Calculated properties

DFT-PBEsol predicts that monoclinic Ga6Se7 (space group P21/m, No. 11) has a theoretical E_gap of 0.00 eV. rSCAN gives trigonal MgGe2Br6 (space group P-3m1, No. 164) a theoretical E_gap of 2.62 eV. GW (G₀W₀@PBE) predicts that tetragonal Cs2Na2PBr (space group P4mm, No. 99) has a theoretical E_gap of 0.85 eV. DFT-PBEsol gives orthorhombic LaVO3 (under biaxial strain of +1% in the (001) plane, other dimensions fixed) a theoretical E_gap of 0.00 eV. Measurements on unstrained LaVO3 (Pnma) find a band gap of 1.1 eV (optical spectroscopy). revTPSS gives monoclinic IrCoSi2 (space group P21, No. 4) (under biaxial strain of +0.5% in the (001) plane) a theoretical E_gap of 0.00 eV. rev-vdW-DF2 predicts that monoclinic Ge4STe3 (space group Pm, No. 6) (under biaxial strain of +4.5% in the (010) plane, other dimensions fixed) (remark: doubtful: the cells may differ in a second way, such as a distortion that only some of them made, so their differences needn't come from the stated change) has a theoretical E_gap of 0.47 eV. DFT-PBEsol predicts that cubic perovskite SrSnO3 (lattice fixed to that of BaSnO3) has a theoretical E_gap of 0.75 eV. Measurements on unstrained SrSnO3 (Pnma) find a band gap of 3.93 eV. DFT-PBE predicts that 4H-ZnS (space group P63mc) has a theoretical E_gap of 1.99 eV. Measurements on ZnS (P63mc) find a band gap of 3.85 eV (4H). HSE06@PBE gives rhombohedral Ge2ZrSnO6 (space group R3m, No. 160) (external pressure of 6 GPa) a theoretical E_gap of 3.81 eV. PBE+D3 gives tetragonal K4HF3 (space group P4/mmm, No. 123) a theoretical E_gap of 3.75 eV. DFT (r2SCAN) predicts that rhombohedral SrCaNCl (space group R3m, No. 160) (under biaxial strain of +1.2% in the (0001) plane) has a theoretical E_gap of 2.49 eV. HSE06@PBE gives an ultrathin sheet of Ga4Te2SeS a theoretical E_gap of 1.64 eV. HSE06@PBE gives InGaAl2S6 (space group Cm) a theoretical E_gap of 3.28 eV. PBE+D3(BJ) predicts that SnSiGe2 (space group P-4m2) (-3% uniaxial strain along [100]) has a theoretical E_gap of 0.00 eV. GFN1-xTB (tight binding) gives tetragonal Ge2Si (space group I-4m2, No. 119) (under biaxial strain of +1% in the (110) plane) a theoretical E_gap of 0.19 eV. r2SCAN0 predicts that orthorhombic Ge5Si (space group Imm2, No. 44) (under biaxial strain of +0.5% in the (001) plane) has a theoretical E_gap of 1.72 eV. PBE0@PBE gives a sheet of BiSbTe3 (+0.5% biaxial strain in its plane) a theoretical E_gap of 1.71 eV. HSE06@PBE gives monoclinic InGa2AlAs4 (space group Cm, No. 8) a theoretical E_gap of 1.28 eV. HSE06@PBE predicts that monoclinic HfSe2 (space group P21/c, No. 14) (under biaxial strain of +2% in the (100) plane) has a theoretical E_gap of 1.32 eV. As measured, unstrained HfSe2 (CdI2-type layered hexagonal, P-3m1) has a band gap of 1.22 eV (single crystal, 300 K, optical absorption). DFT-PBEsol gives an ultrathin sheet of NbWTe4 a theoretical E_gap of 0.00 eV. HSE06@PBE predicts that cubic AlGa3P4 (space group P-43m, No. 215) has a theoretical E_gap of 2.26 eV. HSE06@PBE predicts that BaPbZr2O6 (space group Amm2) (at 12 GPa) has a theoretical E_gap of 5.28 eV. HSE06@PBE gives phenacite-type Ge3N4 (under biaxial strain of +1% in the (0001) plane) a theoretical E_gap of 3.36 eV. DFT-PBEsol gives orthorhombic NaInSnO4 (space group Pmc21, No. 26) (lattice fixed to that of CuInSnO4) a theoretical E_gap of 1.57 eV. DFT (r2SCAN) predicts that tetragonal BaCdSb2 (space group I4/mmm, No. 139) (under biaxial strain of -3% in the (001) plane) has a theoretical E_gap of 0.00 eV. HSE06@PBE predicts that rhombohedral InGa3Al2P6 (space group R3, No. 146) (uniaxial [1-100] strain of +1%) has a theoretical E_gap of 2.06 eV. PBE0 gives tetragonal BaTiO3 (under biaxial strain of +1% in the (100) plane, other dimensions fixed) a theoretical E_gap of 4.05 eV. Experimentally, unstrained BaTiO3 (perovskite, P4mm) has a band gap of 3.22 eV. DFT-PBEsol gives cubic RuCoNiAl (space group F-43m, No. 216) a theoretical E_gap of 0.00 eV. hybrid DFT (HSE06) predicts that rhombohedral Cu2S (space group R-3m, No. 166) has a theoretical E_gap of 1.87 eV. Experimentally, Cu2S (phase not stated) has a band gap of 1.2 eV (0 K). hybrid DFT (HSE06) gives tetragonal ScGaAl2N4 (space group P-42m, No. 111) a theoretical E_gap of 4.32 eV. hybrid DFT (HSE06) gives rhombohedral La2GeBr2 (space group R-3m, No. 166) a theoretical E_gap of 0.61 eV. hybrid DFT (HSE06) gives an ultrathin sheet of Zr2S3Se (+1.6% in-plane biaxial strain) a theoretical E_gap of 1.81 eV.